Calculated properties

compound	space group	method	remark	result	experiment
triclinic Ag8IrV7F48	P-1	r2SCAN	the magnetic order is undecided	magnetic moment per atom 0.03 μB/atom	-
Heusler Co2ZrAl(331) slab	-	r2SCAN	-	surface energy per unit area 2.44 J m⁻²	-
monoclinic lithium orthotantalate	P2/c	r²SCAN+rVV10	-	volume per atom 9.2 Å³/atom	Li3TaO4 (C2/c): volume = 9.43 Å³/atom (293 K, diffraction)
hexagonal Pd2HfGa	P63/mmc	r2SCAN	-	magnetic moment per atom 0.00 μB/atom	-
tetragonal Zn2GeSe4	I-4	the study of doping limits (r²SCAN, against HSE06's band edges)	-	p-type pinning energy relative to the VBM 0.36 eV; upper limit of the Fermi level under n-type doping, measured down from the CBM 0.23 eV; lower of the n-type and p-type doping limits 0.23 eV	-
orthorhombic PdAsS	Pbcn	HSE06+D3	-	magnetic moment per atom 0.00 μB/atom	-
tetragonal Zn5Al4	I4/mmm	r2SCAN	-	rigidity modulus 30 GPa; elastic modulus (E) 81 GPa	-
monoclinic TaMo2O8	Cm	r²SCAN+U	-	largest atom-resolved magnetic moment 0.39 μB; net magnetization 0.00 T; FM stabilisation energy against the most favourable competing order -13 meV per magnetic atom	-